optB88-vdW predicts that GaN [P-6m2] has a lowest optical phonon at the zone centre (negative if imaginary) of -82.09 cm⁻¹.
PET-OMat-S (machine-learned potential) predicts that rutile (TiO2) (-1% biaxial strain in the (001) plane) has an energy relative to the unstrained cell of 2.245 meV/atom and a mean in-plane stress, positive in tension of -3.389 GPa.
PBEsol gives Na3In [I4/mmm] a density of states within about 0.2 eV of the Fermi level of 0.546 states/eV per atom and a mean Fermi velocity of 5.797 10⁵ m/s.
rev-vdW-DF2 predicts that Sn2S3O12 [R-3] has a theoretical band gap of 2.76 eV.
SevenNet-l3i5 (machine-learned potential) predicts that Zr2HfSiO8 [Cmmm] has a bulk modulus of 213 GPa.
LDA gives a 2D form of Sb2Te3 (+4% uniaxial strain in its plane, at right angles to a shortest lattice vector, other dimensions held) a mean distance to the nearest neighbour of 2.892 Å, a height between the outermost atoms of 6.221 Å, a shortest distance from Sb to its first shell of neighbours of 2.824 Å and a longest distance from Sb to its first shell of neighbours of 3.313 Å.
revPBE predicts that ordered Zr0.75Hf0.25O2 [Pmm2] (remark: doubtful: it includes the strain energy of another functional's geometry) has an energy of formation of -3.30 eV/atom.
PBEsol gives ordered Sn0.5Si0.125Ge0.375 [Cm] a density of states within about 0.2 eV of the Fermi level of 0.106 states/eV per atom.
MS2 gives ordered Al0.5Ga0.5Sb [P3m1] a hole mass (harmonic mean over directions) of 0.132 m_e.
MACE-MPA-0+D3(BJ) (machine-learned potential) predicts that SnPtS4 [C2/m] (+1% biaxial strain in the (100) plane) has an energy relative to the unstrained cell of 2.184 meV/atom and a mean in-plane stress, positive in tension of 1.702 GPa.
LDA gives SiTa [I-4m2] a density of states within about 0.2 eV of the Fermi level of 0.508 states/eV per atom.
When Mg0.5Zn0.5O (alloy, P63mc) is measured, the band gap is 4.5 eV (film). GW (G0W0 from PBE) gives ordered Mg0.5Zn0.5O [P3m1] a theoretical smallest direct gap of 3.417 eV.
PBE predicts that CoCuGeSi [Pm] (+1.6% uniaxial strain along [010]) has a volume of 13.6 Å³/atom.
PBEsol predicts that HfSnO4 [P-4m2] has a density of 8.939 g/cm³, a mean distance to the nearest neighbour of 2.038 Å, a lattice constant a of 3.558 Å, a lattice constant c of 5.299 Å and a mean distance from the Sn site to its 4 nearest neighbours of 2.047 Å.
WC gives ordered Rb0.5Li0.5Te0.25Se0.75 [P3m1] (at 0.5 GPa) a volume of 30.0 Å³/atom.
rev-vdW-DF2 predicts that PtSeS [P3m1] (+3% biaxial strain in the (0001) plane) has a volume of 19.5 Å³/atom.
EAM (force field) predicts that PtPdNi2 [I4/mmm] (remark: without LO-TO splitting) has a top optical phonon of 258 cm-1.
MS2 gives WGeSi [Cm] (remark: doubtful: it includes the strain energy of another functional's geometry) an energy of formation of -0.11 eV/atom.
AM05 gives CdCuS2 [P3m1] an elastic Debye temperature of 215.3 K.
PBEsol gives TaNbO4 [Cmmm] (at 12 GPa) a lattice constant a of 6.882 Å, a lattice constant b of 6.892 Å, a lattice constant c of 2.833 Å, a density of 8.350 g/cm³, a mean distance to the nearest neighbour of 1.979 Å and a shortest distance from O to its first shell of neighbours of 1.969 Å.
PBEsol gives ordered PbZr0.5Ti0.5O3 [Pmm2] a longest distance from Pb to its first shell of neighbours of 2.903 Å.
PBEsol predicts that rhombohedral Sb (-1% biaxial strain in the (0001) plane) has a lowest optical phonon at the zone centre (negative if imaginary) of 95.69 cm⁻¹.
SevenNet-l3i5 (machine-learned potential) gives BaTiTe3 [P6_3/mmc] an energy of formation of -1.13 eV/atom.
revPBE gives Cd3Mg3SeTe5 [Cm] a hole mass (harmonic mean over directions) of 0.283 m_e.
PBEsol predicts that RbMnSb [P4/nmm] (on the lattice of CsMnSb) has a bulk modulus of 8 GPa.
PBEsol predicts that CuBi [P6_3/mmc] has a lattice constant a of 4.343 Å, a lattice constant c of 5.091 Å, a density of 10.88 g/cm³, a mean distance to the nearest neighbour of 2.679 Å, a shortest distance from Cu to its first shell of neighbours of 2.545 Å and a longest distance from Cu to its first shell of neighbours of 2.812 Å.
PBE+U predicts that Hg2Mn3VO8 [P-1] has a net moment of 1.00 μB/atom.
Experimentally, Ti0.5Si0.5O2 (alloy) has a static permittivity of 23 (sol-gel film calcined at 600 C, 0.5 kHz to 13 MHz, approximate). PBEsol gives TiSiO4 [Cmmm] (remark: doubtful) a static permittivity of 103.2.
PBEsol gives LiHgC12 [P6/mmm] a density of states within about 0.4 eV of the Fermi level of 0.132 states/eV per atom, a shear modulus (Hill average) of 70.00 GPa, a Young's modulus (Hill average) of 168.5 GPa, an elastic constant C11 of 667.0 GPa, an elastic constant C12 of 115.8 GPa and an elastic constant C13 of -0.39 GPa.
PET-OMAD-S (machine-learned potential) predicts that LiTlBr2 [P4/mmm] has a lowest optical phonon at the zone centre (negative if imaginary) of -159.6 cm⁻¹.
LDA gives rock-salt VO (+3% biaxial strain in the (110) plane) a net moment of 0.00 μB/atom.
PBE+U gives NiFeF5 [C2/c] a lattice constant a of 8.569 Å, a lattice constant b of 6.285 Å, a lattice constant c of 7.514 Å and a β of the conventional cell of 116.5 °.